Calculated properties

| crystal | space group | functional | remark | top optical phonon [cm-1] | experiment |
|---|---|---|---|---|---|
| O₅PW | Pna2₁ | r2SCAN+U | without LO-TO splitting | 1258 | - |
| Ba₃O₉W₂ | C2/c | HSE06 | without LO-TO splitting | 904 | - |
| Mg₄N₄Ti | P1̄ | r2SCANh | without LO-TO splitting | 804 | - |
| AgF₆LuRb₂ | P2₁/c | HSE06 | without LO-TO splitting | 487 | - |
| Ba₈HfO₂₄Ti₇ | I4mm | HSE06 | without LO-TO splitting | 824 | - |
| HfO₃Rb₂ | Cmcm | r2SCAN0 | without LO-TO splitting | 746 | - |
| K₃O₁₄V₅ | P31m | r2SCANh | without LO-TO splitting | 1041 | - |
| Ba₆Li₂O₃₉Ti₁₆ | C2/m | r2SCANh | without LO-TO splitting | 917 | - |
| CrO₆SbZr | P4₂nm | r2SCAN+U | without LO-TO splitting | 793 | - |
| O₆ScV₂ | Cm | r2SCAN+U | without LO-TO splitting | 976 | - |
| O₅Sc₂Ti | Cmc2₁ | r²SCAN | without LO-TO splitting | 745 | - |
| CuHgMn₂O₆ | C2/m | r2SCAN+U | without LO-TO splitting | 634 | - |
| BaO₁₁Zr₅ | P2₁/c | r2SCANh | without LO-TO splitting | 805 | - |
| forsterite (Mg₂O₄Si) | - | r2SCAN+U | without LO-TO splitting | 985 | highest zone-centre phonon 975 cm⁻¹ (293 K, polarized Raman spectroscopy) |
| CaMoO₄ | C2/m | HSE06 | without LO-TO splitting | 998 | CaMoO4 (I41/a): highest zone-centre phonon 877 cm⁻¹ (Raman spectroscopy) |
| monoclinic Bi₂O₁₁Te₄ | - | HSE06 | without LO-TO splitting | 800 | - |
| CdMg₂S₃ | Cmc2₁ | r2SCAN+rVV10 | without LO-TO splitting | 355 | - |
| O₁₂Pb₄Ti₃Zr | I4mm | r2SCANh | without LO-TO splitting | 850 | - |
| MgO₆Ti₂Zn | R3 | r2SCANh | without LO-TO splitting | 724 | - |
| O₃Sc₂ | R3̄c | PBE0 | without LO-TO splitting | 656 | O3Sc2 (Ia-3): highest zone-centre phonon 669 cm⁻¹ (powder, Raman) |
| Li2Ti4O9 | C2/m | r2SCANh | without LO-TO splitting | 959 | - |
| zeta-Nb₂O₅ | - | r2SCANh | without LO-TO splitting | 956 | highest zone-centre phonon 935 cm⁻¹ (B, 298 K) |
| BiGa₂S₄ | P4/nnc | HSEsol | without LO-TO splitting | 411 | - |
| InKTe₂ | I4/mcm | HSE06 | without LO-TO splitting | 189 | - |